Calculated properties

With PET-OMAD-S (machine-learned potential), we obtain for HfIrCu2 [No. 123] an elastic constant C44 of 80.50 GPa, a Poisson's ratio (Hill average) of 0.322, a longitudinal speed of sound in a polycrystal of 4.381 km/s, a transverse speed of sound in a polycrystal of 2.245 km/s and an elastic Debye temperature of 308.9 K.

With optB88-vdW, we obtain for CsCaSb [No. 129] a mean electron effective mass of 0.21 m_e.

Calculations on Lu4N2O3 [No. 12] (on the lattice of La4N2O3) with DFT-HSE06 yield a calculated smallest direct gap of 2.727 eV.

Calculations on 2H-barium nickel trioxide [No. 194] (-3% uniaxial strain along [0001], other dimensions held) with DFT-HSE06 (remark: without LO-TO splitting) yield a highest zone-center phonon frequency of 694 cm-1.

With HSEsol, we obtain for Cu2Zn3O5 [R3m] a volume of 11.3 Å³/atom.

With DFT-HSE06, we obtain for Mg2Cd [No. 15] a volume of 21.8 Å³/atom.

With MACE-MPA-0 (machine-learned potential), we obtain for LaNi3Zn2 [No. 65] a lowest optical phonon at the zone centre (negative if imaginary) of 75.68 cm⁻¹.

With DFT-r2SCAN, we obtain for Si5Ge [No. 4] a volume of 18.7 Å³/atom.

Calculations on Pb3Hg5S6Se2 [No. 156] (on the lattice of Cd3Hg5S6Se2) with DFT-HSE06 (remark: doubtful) yield a calculated smallest direct gap of 0.625 eV.

Calculations on Hf3TaP [No. 221] with SOGGA yield a volume of 21.0 Å³/atom.

Calculations on BaRaSr4S6 [No. 12] with OFR2 yield a hole mass (harmonic mean over directions) of 0.579 m_e.

Calculations on digallium pentatelluride [No. 87] (+2.4% shear strain between [001] and [110]) with DFT-r2SCAN yield a lowest optical phonon at the zone centre (negative if imaginary) of 65.82 cm⁻¹, a mean electronic relative permittivity of 12.09 and a long-wavelength refractive index (mean over directions) of 3.477.

With evGW0@r2SCAN, we obtain for W2Se3Te [No. 156] a calculated band gap of 1.29 eV.

Calculations on MgZnO2 [P4/mmm] (-0.5% uniaxial strain along [110]) with DFT-r2SCAN yield a volume of 9.5 Å³/atom.

With DFT-r2SCAN, we obtain for InAlS2 [No. 15] an elastic Debye temperature of 194.7 K.

With DFT-PBEsol, we obtain for Sm2ZnAl [P4/mmm] an elastic constant C12 of 34.53 GPa, an elastic constant C13 of 37.96 GPa, an elastic constant C33 of 59.08 GPa, an elastic constant C44 of 46.28 GPa, a largest spin moment on one atom of 5.650 μB and a Poisson's ratio (Hill average) of 0.250.

With PET-OMAD-S+D3(BJ) (machine-learned potential), we obtain for MgHg2Zn3S6 [No. 156] a bulk modulus of 70 GPa.

With HSEsol, we obtain for CaPtAl2 [R3m] a calculated band gap of 0.00 eV.

Calculations on Heusler TaRu2Al [Fm-3m] with DFT-r2SCAN yield a lattice constant a of 6.146 Å, a density of 11.73 g/cm³ and a mean distance to the nearest neighbour of 2.661 Å. Experimentally, it has a = 6.13 Å (powder X-ray diffraction).

With rev-vdW-DF2, we obtain for IrPtRu2Ni4Si4 [No. 107] a net magnetic moment of 0.05 μB/atom.

Calculations on CaAgZnSi2 [No. 119] (-1.5% biaxial strain in the (001) plane) with DFT-HSE06 yield a density of states within about 0.2 eV of the Fermi level of 0.148 states/eV per atom, an energy relative to the unstrained cell of 4.018 meV/atom and a mean in-plane stress, positive in tension of -2.475 GPa.

Calculations on Ba3InN [No. 221] with DFT-r2SCAN yield a lattice constant a of 5.580 Å, a density of 5.168 g/cm³, a mean distance to the nearest neighbour of 3.021 Å and a mean distance from N to its 6 nearest neighbours of 2.790 Å.

With DFT-HSE06, we obtain for Nb2PtNi [No. 123] a lowest optical phonon at the zone centre (negative if imaginary) of 117.4 cm⁻¹.

Calculations on MgPd2Al [No. 225] with MS2 yield a volume of 14.7 Å³/atom.